DFT results

Q: What does r2SCAN give for TaVN₂ (P4/mmm, tetragonal) (P = 2.5 GPa)?
A: The calculated bandgap is 0.00 eV.

Q: What does PBEsol give for NbTi₃C₂Si₂ (Pmm2, orthorhombic) ((010) plane strained biaxially by -0.5%)?
A: The calculated bandgap is 0.00 eV.

Q: What does HSE06@PBE give for Sr2BiNbO6 (Pmm2)?
A: The calculated bandgap is 2.78 eV.

Task: estimate the r²SCAN+D3(BJ)-ATM result for Zr₃S₂Se₄ (C2/m, monoclinic).
Answer: calculated bandgap 0.81 eV

Q: What does r²SCANh give for ordered InAs₀.₅Sb₀.₅ (P3m1, trigonal) (remark: doubtful: the k-mesh, or the interpolation on it, may be too coarse)?
A: The calculated bandgap is 0.22 eV.
Experiment gives InAs0.5Sb0.5 (alloy, zinc blende, F-43m) a band gap of 0.11 eV (film, 5 K, magneto-infrared transmission).

Task: estimate the PBEsol result for 2H delafossite silver cobaltite ((0001) plane strained biaxially by +1.5%).
Answer: calculated bandgap 0.26 eV

Q: What does PBE give for 2H-carborundum (P6₃mc, hexagonal) ((112̄0) plane strained biaxially by +1%)?
A: The calculated bandgap is 2.21 eV.
Experimentally, unstrained SiC (2H, P63mc) has a band gap of 3.33 eV.

Task: estimate the PBE result for tetragonal copper tetraiodomercurate (uniaxial [110] strain of +2.4%).
Answer: calculated bandgap 0.60 eV
Experimentally, Cu2HgI4 (I-42m) has a band gap of 1.96 eV (film, optical measurement).

Q: What does r2SCAN give for GaAl₂Sb₃ (P3m1, trigonal)?
A: The calculated bandgap is 0.85 eV.

Task: estimate the PBE result for MgZn₄SeTe₄ (Imm2, orthorhombic) (under uniaxial strain of +2.4% in the [001] direction, other dimensions fixed).
Answer: calculated bandgap 1.03 eV

Q: What does HSE06@PBE give for Y₄PO₄Cl (C2/m, monoclinic)?
A: The calculated bandgap is 1.53 eV.

Task: estimate the HSE03 result for a sheet of FeI2 (-1.2% biaxial strain in its plane).
Answer: calculated bandgap 0.00 eV

Q: What does PBE give for AuHgPb₈ (C222, orthorhombic) ((010) plane strained biaxially by -1.5%)?
A: The calculated bandgap is 0.00 eV.

Q: What does AM05 give for ordered Hf₀.₅Ti₀.₅O₂ (P4̄m2, tetragonal) (in the unit cell of HfZrO₄)?
A: The calculated bandgap is 2.12 eV.
In experiments on Hf0.5Ti0.5O2 (orthorhombic, Pbcn), the optical gap is 3.42 eV (nanostructure, nanocrystalline sputtered film, allowed indirect transition, optical transmission).

Task: estimate the PBEsol+D3(BJ) result for selenious anhydride (SeO₂) (Pmc2₁, orthorhombic) (+2% biaxial (001) strain at constant perpendicular cell length).
Answer: calculated bandgap 3.17 eV

Q: What does PBEsol+SOC give for a two-dimensional structure of SnSTe?
A: The calculated bandgap is 0.00 eV.

Task: estimate the WC result for GeHg₂SnO₅ (P3m1, trigonal) (P = 3 GPa).
Answer: calculated bandgap 0.00 eV

Q: What does BLYP give for PbSrZr₂O₆ (P4/mmm, tetragonal) (P = 12 GPa)?
A: The calculated bandgap is 3.26 eV.

Task: estimate the LDA result for MgCdZn₂O₄ (P3m1, trigonal) ((0001) plane strained biaxially by -1.5%).
Answer: calculated bandgap 0.27 eV

Task: estimate the PBE result for LaLuAl2O6 (Pmma).
Answer: calculated bandgap 4.25 eV

Q: What does PBEsol give for vacancy-ordered double perovskite rubidium hexachlorotellurate(IV)?
A: The calculated bandgap is 2.59 eV.
Experimentally, Rb2TeCl6 (Fm-3m) has an optical gap of 2.38 eV (300 K, diffuse reflectance).

Q: What does HSE06@PBE give for lithium nitrate (LiNO₃) (R3̄c, rhombohedral) (under uniaxial strain of +2.25% in the [112̄0] direction, other dimensions fixed)?
A: The calculated bandgap is 5.21 eV.

Q: What does r2SCAN give for Cd4Se3Te (Pmm2)?
A: The calculated bandgap is 0.84 eV.

Q: What does PBE give for Tl₆SiGeF₁₄ (Cmmm, orthorhombic) (P = 3 GPa)?
A: The calculated bandgap is 3.47 eV.

Task: estimate the r2SCAN result for ordered ZnS₀.₇₅Se₀.₂₅ (P3m1, trigonal).
Answer: calculated bandgap 2.21 eV

Task: estimate the PBEsol result for Si2N2O (Cmc21) (+3% biaxial strain in the (001) plane).
Answer: calculated bandgap 4.51 eV

Task: estimate the LAK result for ZrTa₃Nb₄N₈ (P3m1, trigonal) ((0001) plane strained biaxially by -1%).
Answer: calculated bandgap 0.00 eV

Task: estimate the WC result for titanium(IV) oxide-II (under uniaxial strain of +1.6% in the [001] direction, other dimensions fixed).
Answer: calculated bandgap 2.53 eV
In experiments on TiO2 (Pbcn), the band gap is 3.18 eV (powder, nanostructure, valence-loss EELS and UV-VIS diffuse reflectance).

Task: estimate the LDA result for ordered GaP₀.₅Sb₀.₅ (Cm, monoclinic).
Answer: calculated bandgap 0.00 eV

Task: estimate the PBE result for Na6ZnGa2 (R-3m).
Answer: calculated bandgap 0.00 eV

Task: estimate the HSE06 result for half-Heusler ScPdSb (F-43m).
Answer: calculated bandgap 0.51 eV
Experimentally, ScPdSb (F-43m) has a band gap of 0.23 eV.

Task: estimate the HSE06@PBE result for a two-dimensional structure of digallium trisulfide (Ga₂S₃).
Answer: calculated bandgap 1.25 eV